{"formula": "Y2ScN3", "sg": "Cmc21", "case": "Cd substituting for Sc, 25% Cd", "xc": "MGGAC", "remark": "doubtful: the moment doesn't fit the electron count, so bands are partly filled on this k-mesh", "calculated widest gap near the Fermi level [eV]": 1.634, "calculated gap between filled and empty levels [eV]": 0.000}
{"formula": "trigonal CsK2Br3", "sg": "P-3m1, No. 164", "case": "Cl incorporated on the Br sublattice (next to 6 K), 1 in 12", "xc": "HISS", "calculated widest gap near the Fermi level [eV]": 6.003, "calculated gap between filled and empty levels [eV]": 6.003}
{"formula": "rhombohedral Sr3ZnPtO6", "sg": "R-3c, No. 167", "case": "Ga incorporated on the Zn sublattice, 1 in 4", "xc": "hybrid DFT (HSE06)", "remark": "doubtful: the run may have ended in a false, metastable or unconverged electronic or spin state", "calculated widest gap near the Fermi level [eV]": 2.943, "calculated gap between filled and empty levels [eV]": 0.412}
{"formula": "triclinic K2GeSe3", "sg": "P-1, No. 2", "case": "P incorporated on the Se sublattice (site 1 of 3), 1 in 18", "xc": "hybrid DFT (HSE06)", "calculated widest gap near the Fermi level [eV]": 1.400, "calculated gap between filled and empty levels [eV]": 1.400, "net spin moment of the cell [μB]": 1, "largest spin moment on one atom [μB]": 0.420}
{"formula": "orthorhombic calcium stannate", "sg": "Pnma, No. 62", "xc": "LDA (VWN)", "calculated widest gap near the Fermi level [eV]": 2.555, "calculated gap between filled and empty levels [eV]": 2.555, "lab value": "optical gap 4.44 eV (perovskite)"}
{"formula": "orthorhombic SnSSe", "sg": "I212121, No. 24", "xc": "PBE0-1/3", "calculated widest gap near the Fermi level [eV]": 3.921, "calculated gap between filled and empty levels [eV]": 3.921, "lab value": "SnSSe (alloy, P-3m1): band gap 1.59 eV (nanostructure, diffuse reflectance)"}
{"formula": "rhombohedral Mg4CdTe5", "sg": "R3m, No. 160", "case": "neutral missing Te atom (site 2 of 5), 30-atom cell", "xc": "DFT (r2SCAN)", "calculated widest gap near the Fermi level [eV]": 1.722, "calculated gap between filled and empty levels [eV]": 1.722}
{"formula": "Bi3InTe6", "sg": "Cmc21", "case": "neutral Bi vacancy (site 1 of 2), 40-atom cell", "xc": "hybrid DFT (HSE06)", "calculated widest gap near the Fermi level [eV]": 0.899, "calculated gap between filled and empty levels [eV]": 0.000}
{"formula": "monoclinic Sn5O6", "sg": "P21/c, No. 14", "xc": "hybrid DFT (HSE06)", "calculated widest gap near the Fermi level [eV]": 2.118, "calculated gap between filled and empty levels [eV]": 2.118}
{"formula": "GaAl3N4", "sg": "I-42m", "xc": "DD-r2SCANH", "calculated widest gap near the Fermi level [eV]": 5.512, "calculated gap between filled and empty levels [eV]": 5.512, "lab value": "GaAl3N4 (alloy, P63mc): band gap 5.2 eV (film, doped, 295 K, photoluminescence)"}
{"formula": "reidite (ZrSiO4)", "sg": "I41/a", "case": "Li substituting for Si, 1 in 4", "xc": "M06-SX", "calculated widest gap near the Fermi level [eV]": 3.558, "calculated gap between filled and empty levels [eV]": 0.482, "net spin moment of the cell [μB]": 3, "largest spin moment on one atom [μB]": 0.693, "lab value": "undoped ZrSiO4 (phase not stated): band gap 6.5 eV (approximate)"}
{"formula": "rhombohedral YLu2ScO6", "sg": "R3, No. 146", "xc": "RS-DDH", "calculated widest gap near the Fermi level [eV]": 6.865, "calculated gap between filled and empty levels [eV]": 6.865}
{"formula": "monoclinic Ga3Al4As7", "sg": "Cm, No. 8", "case": "neutral missing As atom (site 6 of 7), 28-atom cell", "xc": "HSEsol", "calculated widest gap near the Fermi level [eV]": 0.597, "calculated gap between filled and empty levels [eV]": 0.000}
{"formula": "2H-BaNiO3", "sg": "P63/mmc", "xc": "LDA+U", "calculated widest gap near the Fermi level [eV]": 1.499, "calculated gap between filled and empty levels [eV]": 1.499}
{"formula": "LiRh4GaO8", "sg": "F-43m", "case": "neutral Rh-on-Ga antisite, 56-atom cell", "xc": "TASK", "calculated widest gap near the Fermi level [eV]": 1.087, "calculated gap between filled and empty levels [eV]": 0.000}
{"formula": "rhombohedral Ca2LaNbO6", "sg": "R3, No. 146", "xc": "rSCAN", "calculated widest gap near the Fermi level [eV]": 4.253, "calculated gap between filled and empty levels [eV]": 4.253}
{"formula": "triclinic RbICl", "sg": "P-1, No. 2", "xc": "TPSSh", "calculated widest gap near the Fermi level [eV]": 2.829, "calculated gap between filled and empty levels [eV]": 2.829}
{"formula": "tetragonal Rb2ZnGeSe4", "sg": "I-42m, No. 121", "case": "Li incorporated on the Zn sublattice, 1 in 4", "xc": "DFT (r2SCAN)", "calculated widest gap near the Fermi level [eV]": 2.195, "calculated gap between filled and empty levels [eV]": 0.000}
{"formula": "anatase titanium dioxide", "case": "P incorporated on the Ti sublattice, 1 in 10", "xc": "hybrid DFT (HSE06)", "calculated widest gap near the Fermi level [eV]": 3.221, "calculated gap between filled and empty levels [eV]": 0.000, "lab value": "undoped TiO2 (anatase, I41/amd): band gap 3.2 eV (bulk value)"}
{"formula": "rhombohedral Na3InCl6", "sg": "R3, No. 146", "xc": "DFT (r2SCAN)", "calculated widest gap near the Fermi level [eV]": 4.337, "calculated gap between filled and empty levels [eV]": 4.337}
{"formula": "Zn4SSe3", "sg": "P-43m", "case": "neutral S-on-Zn antisite, 32-atom cell", "xc": "hybrid DFT (HSE06)", "calculated widest gap near the Fermi level [eV]": 2.005, "calculated gap between filled and empty levels [eV]": 2.005}
{"formula": "trigonal ZrSn2S6", "sg": "P-31m, No. 162", "case": "As incorporated on the S sublattice, 1 in 18", "xc": "HSE06+D3(BJ)", "calculated widest gap near the Fermi level [eV]": 0.988, "calculated gap between filled and empty levels [eV]": 0.988, "net spin moment of the cell [μB]": 1, "largest spin moment on one atom [μB]": 0.477}
{"formula": "rhombohedral La3MoO6", "sg": "R-3, No. 148", "case": "neutral missing Mo atom (site 1 of 2), 40-atom cell", "xc": "r2SCAN+D3(BJ)", "remark": "not the ground state; doubtful", "calculated widest gap near the Fermi level [eV]": 2.023}
{"formula": "CsIn5S8", "sg": "C2/m", "xc": "hybrid DFT (HSE06)", "calculated widest gap near the Fermi level [eV]": 2.361, "calculated gap between filled and empty levels [eV]": 2.361}
{"formula": "monoclinic NaIn2GaI4", "sg": "P2/m, No. 10", "xc": "GW (G0W0 from r2SCAN)", "calculated widest gap near the Fermi level [eV]": 2.186, "calculated gap between filled and empty levels [eV]": 2.186}
{"formula": "tetragonal Al3P2As", "sg": "P-4m2, No. 115", "case": "neutral missing Al atom (site 4 of 4), 48-atom cell", "xc": "rSCAN", "remark": "doubtful: the moment doesn't fit the electron count, so bands are partly filled on this k-mesh", "calculated widest gap near the Fermi level [eV]": 0.627, "calculated gap between filled and empty levels [eV]": 0.000}
{"formula": "rhombohedral LiH3N3C3O3Cl", "sg": "R3m, No. 160", "xc": "PBE0", "calculated widest gap near the Fermi level [eV]": 7.184, "calculated gap between filled and empty levels [eV]": 7.184}
{"formula": "triclinic Cs2Fe2TeI7", "sg": "P1, No. 1", "case": "middle pair", "xc": "r2SCANh", "remark": "not the ground state; doubtful: the run may have ended in a false, metastable or unconverged electronic or spin state", "calculated widest gap near the Fermi level [eV]": 0.811, "calculated gap between filled and empty levels [eV]": 0.811, "net spin moment of the cell [μB]": 18, "largest spin moment on one atom [μB]": 3.849}
{"formula": "La2Sn2O7", "sg": "Fd-3m", "case": "Br substituting for O (next to 4 La), 1 in 28", "xc": "hybrid DFT (HSE06)", "calculated widest gap near the Fermi level [eV]": 3.717, "calculated gap between filled and empty levels [eV]": 0.000, "lab value": "undoped La2Sn2O7 (pyrochlore, Fd-3m): band gap 4.3 eV"}
{"formula": "tetragonal Rb2MnF5", "sg": "P4/mmm, No. 123", "case": "Ti incorporated on the Mn sublattice, 1 in 4", "xc": "DFT (r2SCAN)", "remark": "doubtful: the moment doesn't fit the electron count, so bands are partly filled on this k-mesh", "calculated widest gap near the Fermi level [eV]": 1.364, "calculated gap between filled and empty levels [eV]": 0.000}
{"formula": "SrBe2PAs", "sg": "I4mm", "case": "neutral As vacancy, 25-atom cell", "xc": "hybrid DFT (HSE06)", "calculated widest gap near the Fermi level [eV]": 1.063, "calculated gap between filled and empty levels [eV]": 0.000}
{"formula": "eldfellite (NaFeS2O8)", "xc": "HISS", "remark": "not the ground state", "calculated widest gap near the Fermi level [eV]": 4.365, "calculated gap between filled and empty levels [eV]": 4.365, "largest spin moment on one atom [μB]": 4.286}